Calculations on A15 V₃Ge (-4.5% isotropic strain within the (001) plane) with PET-OMAD-S (machine-learned potential) yield a strain-induced change in total energy of 56.66 meV per atom and a direction-averaged in-plane stress σip (positive for tension) of -16.66 GPa.
Calculations on orthorhombic Cu₂Ni (Immm, no. 71) with EAM (force field) yield a cell volume per atom of 12 Å^3/atom.
Calculations on rhombohedral LaKTe₂ (R3̄m, no. 166) with DFT-PBEsol yield an εs of 13.
Calculations on orthorhombic Al₄PAs₂Sb (Pmm2, no. 25) (uniaxially strained by +0.8% along [100]) with PET-MAD-S 1.6 (machine-learned potential) yield a cell volume per atom of 24 Å^3/atom.
With HSE06@PBE, we obtain for monoclinic SnPb₂O₃ (P2₁/m, no. 11) (uniaxially strained by -3.6% along [100]) a calculated Eg of 0.9 eV.
With DFT-PBE, we obtain for orthorhombic MoTiLi₂O₆ (Pmm2, no. 25) (remark: doubtful) an electron effective mass m* of 0.67 m_e.
With DFT-PBEsol, we obtain for monoclinic silica (C2/c, no. 15) (-4.5% uniaxial deformation along [010], cell otherwise fixed) (remark: doubtful) a hole effective mass mh* harmonically averaged over directions of 3.665 m_e.
Calculations on 2H-gallium arsenide (-1.2% isotropic strain within the (0001) plane) with DFT-PBE (remark: without LO-TO splitting) yield a highest-frequency Γ mode without LO–TO splitting of 260 1/cm. In experiments on GaAs (P63mc), the highest zone-centre phonon is 267 cm⁻¹ (nanostructure, Raman scattering at room temperature).
With HSE03, we obtain for trigonal tin dioxide (P3₂21, no. 154) a calculated Eg of 3.2 eV. As measured, SnO2 (P42/mnm) has a band gap of 3.5 eV (approximate).
With DFT-PBEsol, we obtain for rhombohedral Cs₂FCl (R3̄m, no. 166) (remark: without LO-TO splitting) a highest-frequency Γ mode without LO–TO splitting of 173 1/cm.
Calculations on trigonal TaWS₂Se₂ (P3m1, no. 156) with SCAN yield a DOS within ~0.2 eV of EF of 0.412 states/eV per atom.
Calculations on Mo2S3Se (P-3m1) (+2% biaxial strain in the (0001) plane) with PBE+D3(BJ) yield a strain component in the direction normal to (0001) of -0.685 %.
Calculations on Sr2LaNbO6 (Pmm2) (-3% biaxial strain in the (001) plane) with PBE0@PBE yield a calculated Eg of 4.7 eV.
With DFT (LDA), we obtain for CuAu-I ordered GaInAs₂ (remark: doubtful: it includes the strain energy of another functional's geometry) a total energy with respect to the Amm2 structure of 2.67 meV per atom.
With r2SCAN+rVV10, we obtain for hexagonal Mo₂HfN₃ (P6₃/mmc, no. 194) (+2% isotropic strain within the (112̄0) plane) a DOS within ~0.4 eV of EF of 0.340 states/eV per atom.
Calculations on Sn2ZrTiO6 (P4/mmm) with MACE-MPA-0 (machine-learned potential) yield a cell volume per atom of 14 Å^3/atom.
Calculations on trigonal Ba₂SbI (P3m1, no. 156) with PBEsol+D3(BJ) yield a calculated lowest direct band-gap energy E_dir of 1.341 eV.
Calculations on Ag3VO4 (C2/c) with DFT-PBEsol yield a hole effective mass mh* harmonically averaged over directions of 1.097 m_e.
Calculations on orthorhombic Li₂K₂GeSe₄ (Fddd, no. 70) with DFT-PBE yield a cell volume per atom of 27 Å^3/atom.
With PBE+rVV10L, we obtain for tetragonal calcium titanate (I4/mcm, no. 140) (-1% isotropic strain within the (001) plane) a calculated lowest direct band-gap energy E_dir of 2.352 eV. In the lab, unstrained CaTiO3 (orthorhombic perovskite, Pnma) shows a smallest direct gap of 3.5 eV (Gamma-Gamma, approximate).
Calculations on Tl2Ga2SeTe3 (Fmm2) with PET-MAD-S 1.6 (machine-learned potential) yield a formation energy from the elements of -0.5 eV per atom.
Calculations on rhombohedral GeTiO₃ (R3̄, no. 148) (-1% isotropic strain within the (0001) plane) with HSEsol yield a calculated lowest direct band-gap energy E_dir of 2.473 eV.
With WC, we obtain for monoclinic AlInSc₂N₄ (P2/m, no. 10) a calculated lowest direct band-gap energy E_dir of 1.477 eV.
With MACE-MPA-0+D3(BJ) (machine-learned potential), we obtain for cubic cobalt antimony sulfide (P2₁3, no. 198) (-1.6% isotropic strain within the (001) plane) a lowest optical phonon frequency at Γ (imaginary shown as negative) of 120.6 1/cm.
Calculations on rhombohedral IrCoRu₂Si₈ (R3̄m, no. 166) with DFT-r2SCAN (remark: doubtful: it includes the strain energy of another functional's geometry) yield a formation energy from the elements of -0.4 eV per atom.
Calculations on Ge5SiN8 (F-43m) (+0.5% uniaxial strain along [001]) with PET-MAD-S 1.6 (machine-learned potential) yield a cell volume per atom of 10 Å^3/atom.
Calculations on hexagonal tantalum diselenide (P6₃/mmc, no. 194) with optB88-vdW yield an elastic tensor component C33 of 46.99 GPa, an elastic tensor component C44 of 6.06 GPa and a ν_VRH of 0.292.
With DFT-HSE06, we obtain for orthorhombic SnSi₃O₈ (Imm2, no. 44) (remark: doubtful: it includes the strain energy of another functional's geometry) an E − E(Cmmm ordering) of 4.838 meV per atom.
Calculations on monoclinic MoWTe₄ (C2/m, no. 12) with TASK (remark: doubtful) yield a hole effective mass mh* harmonically averaged over directions of 0.592 m_e.
Calculations on tetragonal Ru₂MoTi (P4/mmm, no. 123) with DFT-PBEsol yield a lowest optical phonon frequency at Γ (imaginary shown as negative) of 132.5 1/cm.
With DFT-PBEsol, we obtain for tetragonal Al₂YScO₆ (P4/mmm, no. 123) a compression modulus of 216 GPa.
Calculations on 3R-gallium selenide with RPBE+D3 yield a formation energy from the elements of -0.6 eV per atom. Experimentally, GaSe (phase not stated) has a formation enthalpy of -35 kcal/mol (298 K, combustion calorimetry).